Simulation summary

C14H12O8S4 (P-1), at 1.5 GPa by HSE06+D3(BJ) => theoretical minimum direct band gap 1.466 eV, harmonic average of the effective mass of holes over crystal directions 1.784 mₑ
β-lead monoxide, +2% uniaxial strain along [010], other dimensions held by AK13 => theoretical minimum direct band gap 3.274 eV [experimental value: unstrained PbO (P4/nmm): smallest direct gap = 2.84 eV (300 K, optical absorption)]
SrAg2C2O6 (No. 147) by DFT-HSE06 => theoretical minimum direct band gap 4.797 eV
C5H10N2O6 (No. 4), at 6 GPa by M06-2X => theoretical minimum direct band gap 9.660 eV
Hf2N2O (C2/m) by DFT (LDA) => theoretical minimum direct band gap 2.168 eV
rock salt yttrium mononitride by DSH => theoretical minimum direct band gap 1.627 eV [experimental value: smallest direct gap = 1.45 eV (powder, optical absorption edge)]
Pb2La2ZnW2O12 (No. 148) by DFT-r2SCAN => theoretical minimum direct band gap 3.110 eV
Ge2PN3 (No. 4) by evGW0@r2SCAN => theoretical minimum direct band gap 2.444 eV, median optical transition energy E_med 5.811 eV
Cd3GeS3Te (No. 38) by DFT-HSE06 => theoretical minimum direct band gap 2.067 eV, harmonic average of the effective mass of holes over crystal directions 0.656 mₑ
ordered Mg0.5Zn0.5Se (No. 122) by WC => theoretical minimum direct band gap 1.923 eV
Pb3Sc4O9 (No. 146) by DFT-r2SCAN => theoretical minimum direct band gap 2.700 eV
C14H14Cl2N2O4Pt (No. 15) by HSE06+D3 => theoretical minimum direct band gap 3.353 eV